Sc2Re3Si4 (P41212): calculated and measured properties

Volume: calculated: DFT (r2SCAN) 14.98 Å³/atom | experiment: 15.04 Å³/atom (diffraction)